Formula & Space group & Case & Theory & Calculated electronic band gap [eV] & lab value \\
\hline
SiGe & Pnma & - & PBE0 & 1.54 & Si0.5Ge0.5 (alloy, amorphous): optical gap = 1.43 eV (film, hydrogenated a-Si,Ge:H, about 50 at.% Ge, magnetron sputtered, Tauc plot) \\
HfTiSe4 & P-3m1 & +3% uniaxial strain along [11-20], other dimensions held & rev-vdW-DF2 & 0.00 & - \\
Cu$_{2}$GaAlS$_{4}$ & I$\bar{4}$ & - & mBJ & 1.71 & - \\
La3Ag & P63/mmc & at 1 GPa & AM05 & 0.00 & - \\
wurtzite GaP & P6$_{3}$mc & - & GW (G0W0@PBE) & 1.90 & GaP (P63mc): band gap = 2.19 eV (nanostructure, film, 10 K, photoluminescence excitation) \\
GeCN$_{2}$O & P2$_{1}$ & +2.25% shear strain between [100] and [010] & HSE06@PBE & 5.39 & - \\
CoAl$_{5}$ & P4/mmm & - & DFT (r2SCAN) & 0.00 & - \\
ZrGeTe$_{4}$ & Cmc2$_{1}$ & +1.5% shear strain between [100] and [001] & GLLB-SC & 0.61 & unstrained ZrGeTe4 (Cmc21): band gap = 0.5 eV (photoresponse onset) \\
Nb$_{3}$VC$_{2}$N$_{2}$ & Cm & -1% uniaxial strain along [001] & DFT (r2SCAN) & 0.00 & - \\
WAl & R$\bar{3}$m & - & DFT (PBE) & 0.00 & - \\
WMoS$_{3}$Te & P3m1 & +1.5% biaxial strain in the (0001) plane & PBE0@PBE & 1.42 & - \\
Sr2HfRuO6 & P4/mcc & +2.4% isotropic strain within the (001) plane & DFT (PBE) & 0.00 & - \\